Simulation summary

| Formula | Space group | Case | Theory | Remark | Result | expt. |
|---|---|---|---|---|---|---|
| Zn3MgO4 | I4/mmm | (100) surface plane, 8.5 Å slab | HISS | - | computed Eg 3.59 eV | Zn3MgO4 (alloy, P63mc): band gap 3.83 eV (film, optical absorption) |
| MgRb2Cl2Br2 | I4/mmm | neutral Br-site vacancy (V_Br), calculated in a cell of 35 atoms | r2SCAN meta-GGA | - | maximum atomic displacement in the host lattice 0.082 Å | - |
| Ni2WTi3 | P4/mmm | (101) surface plane, 11.7 Å slab | DFT-LDA | - | computed Eg 0.00 eV | - |
| CuKTe | - | thin (11-20)-oriented layer, approximately 11 Å thick, indexed in the ordered unit cell, with Rb on the outermost K sites | DFT-LDA | - | ionization energy 3.86 eV | - |
| Cd2K2STe2 | C2/m | neutral Te-site vacancy (V_Te), 28-atom supercell, elemental reference states | r2SCAN meta-GGA | - | formation enthalpy 2.44 eV | - |
| KH3Cu2S2O10 | C2/m | neutral Cu-site vacancy (V_Cu), 36-atom supercell, elemental reference states | r²SCAN+D4 | doubtful: it includes the strain energy of another functional's geometry | formation enthalpy 3.37 eV | - |
| Ru3Nb2TaGeSi2 | Amm2 | - | r2SCAN meta-GGA | - | density 9.866 g/cm3; average distance from each atom to its closest neighbor 2.516 Å; unit-cell parameter a 3.850 Å; lattice constant b 11.02 Å; lattice parameter c 6.339 Å; avg. distance from Ta to its 15 NNs 2.959 Å | - |
| Ca2Pd2Bi | P4/mbm | (100) surface, 7.8 Å film | r2SCAN meta-GGA | - | average distance from each atom to its closest neighbor 2.868 Å; separation of the film's two opposite outermost atomic planes 6.229 Å; shortest interatomic distance d_min 2.797 Å | - |